Calculated properties

Crystal & Space group & Theory & Effective isotropic shear modulus μ [GPa] & Tensile modulus (isotropic) [GPa] & Poisson coefficient ν in the isotropic approximation & Elastic constant C11 [GPa] & Elastic constant C12 [GPa] & Elastic constant C13 [GPa] & experiment \\
\hline
spinel Sn3N4 & Fd-3m & vdW-DF2 & 83.4 & 205 & 0.228 & 198 & 89.1 & 89.1 & shear modulus = 64 GPa (γ, spinel, nanoindentation) \\
cubic strontium chloride & - & RPBE & 10.9 & 29.1 & 0.329 & 59.3 & 12.8 & 12.8 & shear modulus = 14.41 GPa (fluorite, 298 K, Hill average of single-crystal constants, Brillouin scattering elastic constants), Poisson's ratio = 0.292, C11 = 70.2 GPa (195 K, ultrasonic pulse echo), C12 = 17.3 GPa (195 K, ultrasonic pulse echo) \\
antifluorite sodium sulfide & - & r²SCAN & 19.7 & 48.7 & 0.236 & 57.9 & 17.2 & 17.2 & C11 = 81.4 GPa (antifluorite), C12 = 33.4 GPa (antifluorite) \\
CdSb-type zinc monoantimonide & - & PBE0 & 34.9 & 86.4 & 0.237 & 98.6 & 32.6 & 31.6 & shear modulus = 32.16 GPa (single crystal, 300 K, Hill average of ultrasonic elastic constants), Young's modulus = 80.6 GPa (single crystal, 300 K, Hill average of ultrasonic elastic constants), Poisson's ratio = 0.253 (single crystal, 300 K, Hill average of ultrasonic elastic constants) \\
Ni3P & I-4 & GGA-PBE & 56.7 & 156 & 0.372 & 260 & 179 & 167 & - \\
cubic TmZn & Pm-3m, #221 & HSEsol & 43.7 & 109 & 0.248 & 108 & 54.4 & 54.4 & shear modulus = 38.1 GPa (single crystal, 300 K, Hill average of measured single-crystal elastic constants), Young's modulus = 97 GPa (single crystal, 300 K, Hill average of measured single-crystal elastic constants), Poisson's ratio = 0.27 (single crystal, 300 K, Hill average of measured single-crystal elastic constants), C11 = 103 GPa (300 K), C12 = 55.2 GPa (at 300 K) \\
cubic lithium oxide & Fm-3m, #225 & GGA-PBEsol & 71.2 & 166 & 0.166 & 209 & 19.8 & 19.8 & Young's modulus = 140 GPa (ceramic), C11 = 202 GPa (300 K, inelastic neutron scattering), C12 = 25 GPa \\
tetragonal CsPb2Br5 & I4/mcm, #140 & SCAN & 9.19 & 23.0 & 0.252 & 32.9 & 20.7 & 8.3 & - \\
2H-molybdenum diselenide & - & BEEF-vdW & 20.3 & 49.4 & 0.214 & 152 & 35.3 & 3.1 & C11 = 191 GPa (single crystal, micro-Brillouin light scattering), C12 = 49 GPa (single crystal, micro-Brillouin light scattering) \\
CdI2-type cobalt(II) bromide & - & rev-vdW-DF2 & 11.0 & 28.6 & 0.305 & 57.8 & 29.2 & 10.0 & - \\
LiI & Fm-3m & rVV10 & 13.6 & 34.0 & 0.250 & 38.3 & 14.9 & 14.9 & shear modulus = 10.89 GPa (rock salt, single crystal, 295 K, Hill average of single-crystal constants, ultrasonic pulse), Young's modulus = 27.45 GPa (NaCl structure, polycrystal, 298 K, Voigt-Reuss-Hill average of single-crystal constants, from single-crystal elastic constants), Poisson's ratio = 0.264 (single crystal, 300 K), C11 = 28.5 GPa (single crystal, 298 K), C12 = 14 GPa (NaCl type, 298 K, adiabatic) \\
rocksalt magnesium oxide & - & LDA & 137 & 324 & 0.187 & 326 & 95.8 & 95.8 & shear modulus = 130.8 GPa (periclase, 298 K), Young's modulus = 310 GPa (NaCl type, polycrystal), Poisson's ratio = 0.18 (cubic), C11 = 296.7 GPa (rocksalt (cubic periclase), single crystal, 300 K, Brillouin light scattering), C12 = 95.1 GPa (periclase, single crystal, 298 K) \\